Calculated properties

| Compound | Symmetry | Case | experiment | Method | Remark | Result |
|---|---|---|---|---|---|---|
| 1T-TiSe2 | P-3m1 | sheet, 2 layers | - | r2SCAN+D3(BJ)-ATM | - | cleavage energy 0.34 J/m² |
| LaIrSi-type AsBaPt | - | (001)-oriented surface, film 6.7 angstroms in thickness | - | BLYP | doubtful: it includes the strain energy of another functional's geometry | surface energy 0.43 J/m² |
| tetragonal Al3GeHf8 | P422, #89 | substitutional Ga impurity at the Al site (site 2 of 3), 1 of 6 replaced | - | GGA-PBEsol | - | density of states within about 0.4 eV of the Fermi level 0.831 states/eV per atom |
| Hf2TiS3Se3 | P3m1 | Cl substituting for S (site 3 of 3), 1 in 12 | - | PBE+D3(BJ) | - | lattice constant a 3.601 Å; lattice constant c 17.58 Å; mean distance from the doped site to its 3 nearest neighbours 2.591 Å; change in volume per atom 0.672 % |
| rhombohedral ordered Cd0.5Hg0.5S | R3m, #160 | - | - | GGA-PBE | - | energy of formation -0.40 eV per atom |
| monoclinic GeSi3TiV | C2, #5 | - | - | PBE+rVV10L | doubtful: it includes the strain energy of another functional's geometry | energy of formation -0.46 eV per atom |
| orthorhombic Al4O10TiZr | Amm2, #38 | - | - | GGA-PBEsol | - | transverse speed of sound in a polycrystal 4.702 km/s; elastic Debye temperature 710.0 K |
| trigonal GaIn5N6 | P31m, #157 | (10-10)-oriented surface, film 15.6 angstroms in thickness | - | GGA-PBEsol | - | electron affinity 4.99 eV |
| PdNiGeSi | Pmn21 | - | - | GGA-PBE | - | density of states within about 0.2 eV of the Fermi level 0.297 states/eV per atom |
| WC-type AsTa | - | (11-20)-oriented surface, film 8.4 angstroms in thickness | - | GGA-PBEsol | - | surface energy 2.24 J/m² |
| ZnAlCrS4 | Imma | - | - | HSE | - | calculated band gap 2.26 eV |
| InTe | P63/mmc | - | InTe (Fm-3m): volume = 29.22 Å³/atom (diffraction) | GGA-PBEsol | - | volume 29.6 Å³ per atom |
| orthorhombic tridymite (O2Si) | C2221, #20 | substitutional As impurity at the O site (site 2 of 3), 12.5% As doping | - | rSCAN | - | net spin moment of the cell 1 μB; largest spin moment on one atom 0.413 μB |
| epsilon-NTa | P-62m, #189 | - | - | GGA-PBEsol | doubtful | density of states within about 0.2 eV of the Fermi level 0.095 states/eV per atom |
| trigonal C6Si5Sn | P31m, #157 | (10-10)-oriented surface, film 14.3 angstroms in thickness | - | PBE+D3(BJ) | doubtful: it includes the strain energy of another functional's geometry | surface energy 2.74 J/m² |
| rhombohedral Al4CuRu | R-3m, #166 | (11-20)-oriented surface, film 8.2 angstroms in thickness | - | GGA-PBE | doubtful: it includes the strain energy of another functional's geometry | surface energy 1.36 J/m² |